Computed values

* YScN2 (Pmmn, #59): PBEsol E_form -1.9 eV/atom
* Ga2AlN3 (P3m1, #156), under uniaxial strain of +1.5% in the [0001] direction: rVV10 calculated band gap E_g 1.9 eV [experiment: Ga2AlN3 (alloy, P63mc): band gap 4.09 eV (film, photoluminescence peak)]
* Li2GaScO4 (I-4, #82): HSEsol cell volume per atom 11 A^3/atom
* Zn3Al (R-3m, #166): HSE06 cell volume per atom 15 A^3/atom
* TiVAlN (P-6m2, #187): LDA E_form -1.2 eV/atom
* Sc4Fe3Ru (Im-3m): MACE-MPA-0 (machine-learned potential) E_form -0.2 eV/atom
* layered hexagonal MgMoN2, +2% isotropic strain within the (0001) plane: PBEsol lattice parameter a 2.955 Å, c-axis length 10.44 Å, volumetric mass density 6.240 g cm⁻³, avg. NN distance r_NN 2.137 Å, minimum first-shell distance around N 2.127 Å, distance from N to its farthest first-shell neighbor 2.169 Å [experiment: unstrained MgMoN2 (P63/mmc): a = 2.924 Å (powder XRD)]
* Ge3Si2 (I41/amd, #141): PBEsol wavenumber of the lowest-lying optical phonon at the Brillouin zone centre (negative if imaginary) 64.54 cm-1
* Ca4Au4AsP3 (Imm2, #44): PET-OMat-S (machine-learned potential) E_form -0.9 eV/atom
* Ta2NbRu (P4/mmm, #123), -1.5% isotropic strain within the (100) plane: LDA mean density of states in a window of roughly ±0.2 eV centred on E_F 0.509 states/eV per atom, mean Fermi velocity ⟨v_F⟩ 5.652 10⁵ m/s, ΔE vs. the undeformed cell 8.430 meV per atom, mean in-plane stress (negative in compression) -5.746 GPa
* LaRhGe3 (I4mm, #107): PBEsol mean density of states in a window of roughly ±0.2 eV centred on E_F 0.339 states/eV per atom
* In2Al2N3P (P3m1): r²SCAN+SOC calculated band gap E_g 0.0 eV
* CdZnGeSe4 (I-4, #82), under uniaxial strain of +1.2% in the [100] direction: PBEsol (remark: doubtful) average electronic part of the relative permittivity 8.686, direction-averaged n(0) 2.947
* ZrNiSi (I4/mmm, #139): MACE-MPA-0 (machine-learned potential) shear modulus (VRH average) 95.95 GPa, Young's modulus (Voigt–Reuss–Hill average) 241.0 GPa, stiffness matrix element C11 256.4 GPa, stiffness matrix element C12 110.4 GPa, stiffness matrix element C13 110.0 GPa, stiffness matrix element C33 313.9 GPa
* TaNiCo4 (F-43m, #216): TM calculated band gap E_g 0.0 eV
* IrGaAl2 (Cmcm, #63): PBEsol bulk modulus K 139 GPa